Measurements on BN (hexagonal, P63/mmc) at ambient pressure find a band gap of 5.95 eV (single crystal, direct, estimated from experiment). We ran GFN1-xTB (tight binding) on boron nitride (BN) (space group Fmm2, no. 42) (at 1 GPa) and found that its calculated energy band gap is 3.67 eV. Measurements on BP (zinc blende, F-43m) find a band gap of 2.02 eV (single crystal, 298 K, indirect, photo-emf at Au contact). We ran hybrid DFT (HSE06) on wurtzite boron phosphide (space group P6$_3$mc, no. 186) and found that its calculated energy band gap is 1.78 eV. We ran optB88-vdW on MoZr (space group Pm$\bar{3}$m, no. 221) and found that its calculated energy band gap is 0.00 eV. When BaMg2Sb2 (space group P-3m1) (+1.6% biaxial strain in the (0001) plane) is calculated with HSE06@PBE, the calculated energy band gap is 1.30 eV. When unstrained CaS (Fm-3m) is measured, the band gap is 4.43 eV. When rock-salt calcium sulfide (space group Fm$\bar{3}$m, no. 225) ((001) biaxial strain, ε = +2.4%) is calculated with DFT (LDA), the calculated energy band gap is 2.09 eV. When rock-salt barium telluride ((110) biaxial strain, ε = +1%) is calculated with DFT (LDA), the calculated energy band gap is 1.33 eV. Experiment gives unstrained GaAs (F-43m) a band gap of 1.42 eV (298 K, direct). We ran GW (G0W0 from PBE) on ZB gallium arsenide ((001) biaxial strain, ε = +1.5%) and found that its calculated energy band gap is 0.74 eV. Experiment gives YIn3 (Pm-3m) at ambient pressure a band gap of 0 eV (a metal, no gap). When AuCu3-type YIn3 (space group Pm-3m) (at 2 GPa) is calculated with DFT (LDA), the calculated energy band gap is 0.00 eV.